Formula & Symmetry & Case & experimental value & Theory & Calculated direct gap Eg,dir [eV] \\
\hline
Ge4SSe3 & Pm, monoclinic & - & - & HSE06@PBE & 1.296 \\
GeSc2SeTe3 & - & sheet & - & HSEsol & 0.990 \\
cadmium fluoride & - & sheet, uniaxial ε = +3.2% along the shortest lattice translation & - & DFT (PBE) & 3.780 \\
rubidium bromide & Pm-3m, cubic & - & RbBr (Fm-3m): optical gap = 6.6 eV (lowest absorption peak) & LDA (VWN) & 4.271 \\
K2CdSiSe4 & I-4, tetragonal & +0.5% strain applied along the [110] axis & - & LAK & 2.676 \\
WMoS4 & P-6m2, hexagonal & +1% biaxial strain parallel to (0001) & unstrained WMoS4 (alloy, P63/mmc): smallest direct gap = 1.92 eV (80 K, reflectance) & PBE0@PBE & 2.795 \\
HfSn3Se6S2 & - & sheet, both in-plane lattice constants changed by +1.5% & - & r2SCAN meta-GGA & 0.711 \\
Mg2CdPAs & P3m1 & +2.4% biaxial strain in the (0001) plane, other dimensions held & - & DFT-LDA & 0.238 \\
zinc-blende ZnS & - & - & band gap = 3.6 eV (sphalerite) & B3LYP & 3.419 \\
Ga8SnGeO16 & P-1, triclinic & -1% biaxial strain parallel to (010) & - & HSE06@PBE & 4.076 \\
AlGaN2 & P3m1, trigonal & - & - & PW91 & 2.642 \\
potassium hexachlorostannate & Fm-3m, cubic & P = 1 GPa & - & DFT (PBE) & 2.337 \\
NaNbO2 & P6_3/mmc, hexagonal & - & - & SCAN & 1.900 \\
Ge7Si & C2/m, monoclinic & +1% (001) biaxial strain, out-of-plane dimension fixed & - & HSE06@PBE & 0.704 \\
BaCd2PAs & P4mm, tetragonal & - & - & WC & 0.433 \\
Hf2TiSiO8 & I-4m2, tetragonal & - & - & RPBE & 3.794 \\
LiBaB3S6 & Cc, monoclinic & +1% biaxial strain parallel to (001) & - & HSE06@PBE & 4.024 \\
SrSnHf2O6 & P4/mmm & at 6 GPa & - & HSE06@PBE & 4.170 \\
titanium orthosilicate & F-43m, cubic & - & - & GW (G₀W₀@PBE) & 7.160 \\
Cu2GaAlO4 & P-3m1 & +3% biaxial strain in the (0001) plane, other dimensions held & - & PBE0 & 4.527 \\
Ge5Si3 & P3m1, trigonal & - & - & r2SCAN meta-GGA & 0.518 \\
β-mercurous molybdate & P2_1/c, monoclinic & +2.4% [001] uniaxial strain, lateral dimensions fixed & - & rev-vdW-DF2 & 1.921 \\
Cd2SSe & P3m1, trigonal & -3% biaxial strain parallel to (0001) & - & HSE06@PBE & 1.514 \\
InAl3Sb4 & Pmm2 & - & - & PBE+D3(BJ) & 1.007 \\